Calculated properties

According to PBEsol+DMFT, B2 CoGa (at 20 GPa) has a calculated band gap Eg of 0.0 eV. According to MACE-MPA-0 (machine-learned potential), Mg4Pt2GaPb in P-6m2 (remark: without LO-TO splitting) has a top zone-centre optical mode of 312 cm-1. According to rev-vdW-DF2, InSb4Se7 in P-3m1 has an average DOS within approximately ±0.4 eV of the Fermi level of 0.248 states/eV per atom. At the DFT-HSE06 level, YGaI2Cl2 in P-1 (+2% biaxial strain in the (001) plane, other dimensions held) shows a calculated band gap Eg of 2.7 eV. At the PET-OMat-S (machine-learned potential) level, ZrCuGe in I4/mmm shows a volume per atom of 17 Å3/atom. At the DFT-r2SCAN level, BaRhBiO6 in P312 shows a volume per atom of 16 Å3/atom. At the HISS level, RuAg7 in I4/mmm shows a volume per atom of 18 Å3/atom. At the r2SCAN+rVV10 level, V2Cr4C3N3 in P3m1 shows an enthalpy of formation of -0.5 eV per atom. At the DFT-PBEsol level, In4AlAs3Sb2 in Imm2 shows a Voigt–Reuss–Hill shear modulus of 25.06 GPa, a Young's modulus E in the Hill approximation of 64.80 GPa, a Poisson's ratio (Voigt–Reuss–Hill average) of 0.293, an empirically estimated Vickers hardness of 3.784 GPa, an aggregate compressional wave velocity VP of 3.991 km s⁻¹ and a speed of sound (shear waves, polycrystal) of 2.160 km s⁻¹. According to EAM (force field), Fe2Co9Pd in P3m1 (-2% uniaxial strain along [0001]) has a volume per atom of 11 Å3/atom. At the r2SCAN+D3(BJ) level, ZrSeTe in Immm (at 4.5 GPa) shows an average DOS within approximately ±0.2 eV of the Fermi level of 0.641 states/eV per atom. According to SevenNet-l3i5 (machine-learned potential), W2Ir3Pt3 in P-6m2 (remark: without LO-TO splitting) has a top zone-centre optical mode of 185 cm-1. According to DSH, tin(II) oxide in Pca21 has a calculated band gap Eg of 2.5 eV. When SnO (P4/nmm) is measured, the band gap is 0.7 eV (indirect, optical absorption). According to DFT-PBEsol, PtPdSi in Amm2 (+1.5% uniaxial strain along [100]) has a volume per atom of 14 Å3/atom. According to Stillinger-Weber (force field), HgZn4S3Se2 in I-4m2 has a lowest ω_opt(Γ) (< 0 if imaginary) of 49.67 cm-1. At the MACE-MPA-0 (machine-learned potential) level, β-cristobalite silicon(IV) oxide in I-42d shows a bulk modulus K of 25 GPa. Experiment gives SiO2 (rutile type, P42/mnm) a bulk modulus of 306 GPa (single crystal, Brillouin scattering). According to DFT-r2SCAN, Ti2Pd3NiGe3 in Amm2 (+3% biaxial strain in the (001) plane, other dimensions held) has a mean nearest-neighbour distance of 2.558 Å, a smallest first-neighbour distance of germanium of 2.477 Å and a longest Ge bond length in the first coordination shell of 2.893 Å. At the SOGGA level, NbTi2S2Se4 in P3m1 shows a calculated band gap Eg of 0.0 eV. At the PET-OMat-S (machine-learned potential) level, Ba6MgZn2In3 in Immm shows a Voigt–Reuss–Hill shear modulus of 12.24 GPa, a Young's modulus E in the Hill approximation of 31.07 GPa, a Poisson's ratio (Voigt–Reuss–Hill average) of 0.269, an aggregate compressional wave velocity VP of 2.835 km s⁻¹, a speed of sound (shear waves, polycrystal) of 1.593 km s⁻¹ and a θD^el of 157.0 K. According to DFT-r2SCAN, Sc6N in P-31m has a volume per atom of 22 Å3/atom. According to HSE03, monoclinic sodium nickel dioxide has a calculated band gap Eg of 1.6 eV. According to DFT-r2SCAN, cubic Laves phase EuRh2 (-3.6% biaxial strain in the (001) plane, other dimensions held) has a magnetization M of 2.1 μB per atom. At the r2SCAN+D3(BJ) level, silicon(IV) fluoride in C2/c (remark: doubtful) shows a hole eff. mass (directional harmonic avg.) of 6.818 m_e. At the MACE-MPA-0 (machine-learned potential) level, VRu7 in Fm-3m shows a volume per atom of 14 Å3/atom.